Benchmark for C26H8F4N4S2 (P21/c)

Volume. Calculations give 11.96 Å³/atom with HSE06+D3, 11.45 Å³/atom with rVV10 and 11.46 Å³/atom with r2SCAN+D3(BJ). In the lab it is 12.05 Å³/atom (298 K, diffraction).